Computed values

A 2D slab of GeBi2Se2Te2 [#160] (1 ML) was studied in revTPSS (remark: doubtful), where its VBM depth below vacuum equals 4.70 eV. Within DFT-LDA, the (010) facet of Ga2GeSiO7 [#8] (slab thickness = 8.1 Å) is found to have a VBM depth below vacuum of 7.72 eV. Within RPBE, a sheet of AlP is found to have a VBM depth below vacuum of 5.27 eV. Within r²SCAN, the (110) facet of chalcopyrite LiGaSe2 (slab thickness = 6.2 Å) is found to have a VBM depth below vacuum of 6.14 eV. Within HSE06@PBE, a thin film exposing the (010) face of BaSnS2 (roughly 12 Å in thickness, outermost Ba sites occupied by Pb) is found to have a VBM depth below vacuum of 5.29 eV. Within GGA-PBEsol, the (100) facet of beta-NaFeO2-type ZnGeN2 (slab thickness = 13.6 Å) is found to have a VBM depth below vacuum of 5.52 eV. The (11-20) facet of Sc2Ni2SnTe [#160] (slab thickness = 4.3 Å) was studied in GGA-PBEsol, where its VBM depth below vacuum equals 3.82 eV. The (11-20) facet of Cd5STe4 [#160] (slab thickness = 4.5 Å) was studied in DFT-LDA, where its VBM depth below vacuum equals 5.60 eV. Within revPBE, a thin film exposing the (110) face of KCl (with a thickness of about 11 Å) is found to have a VBM depth below vacuum of 5.27 eV. A 2D slab of WS2 (+1.2% in-plane biaxial strain) was studied in HSEsol, where its VBM depth below vacuum equals 6.23 eV. The (110) facet of Rb2SiF6 [#225] (slab thickness = 9.2 Å) was studied in r²SCAN, where its VBM depth below vacuum equals 8.52 eV. Within DFT-LDA, the (110) facet of chalcopyrite CuInSe2 [#122] (slab thickness = 8.2 Å) is found to have a VBM depth below vacuum of 5.33 eV. When CuInSe2 (I-42d) is measured, the ionisation energy is 5.65 eV (single crystal, (011) face, photoelectron spectroscopy). Within GGA-PBE, the (001) facet of HfSiO4 [#14] (slab thickness = 7.5 Å) is found to have a VBM depth below vacuum of 5.77 eV. Within PBE+D3, the (11-20) facet of Ga2Al3As4Sb [#160] (slab thickness = 6.1 Å) is found to have a VBM depth below vacuum of 4.97 eV. Within GGA-PBE, the (11-20) facet of wurtzite BN (slab thickness = 6.4 Å) is found to have a VBM depth below vacuum of 6.48 eV. Within r2SCAN+D3(BJ)-ATM, a 2D slab of hexagonal GaS (2 layers thick) is found to have a VBM depth below vacuum of 6.17 eV. Experimentally, GaS (P63/mmc) has an ionisation energy of 6.5 eV. The (11-20) facet of AgScS2 [#160] (slab thickness = 7.5 Å) was studied in GGA-PBE, where its VBM depth below vacuum equals 5.79 eV. The (010) facet of Ge2STe [#8] (slab thickness = 6.0 Å) was studied in optB88-vdW, where its VBM depth below vacuum equals 5.26 eV. The (010) facet of In2GaAlAs4 [#8] (slab thickness = 4.2 Å) was studied in r²SCAN, where its VBM depth below vacuum equals 5.47 eV. Within PW91, the (010) facet of Ta2O5 [#65] (slab thickness = 19.5 Å) is found to have a VBM depth below vacuum of 5.65 eV. The (100) facet of InAl2P2As [#44] (slab thickness = 4.0 Å) was studied in GGA-PBEsol, where its VBM depth below vacuum equals 5.69 eV. The (100) facet of SnSi2CGe2 [#44] (slab thickness = 3.6 Å) was studied in DFT-LDA, where its VBM depth below vacuum equals 4.99 eV. Within DFT-LDA, the (11-20) facet of AlBN2 [#160] (slab thickness = 4.3 Å) is found to have a VBM depth below vacuum of 5.06 eV. A neutral Zr-on-Hf antisite (next to 5 S and 1 Se) in a sheet of Hf2ZrS3Se3 (27-atom cell) was studied in GGA-PBEsol, where its VBM depth below vacuum equals 5.75 eV.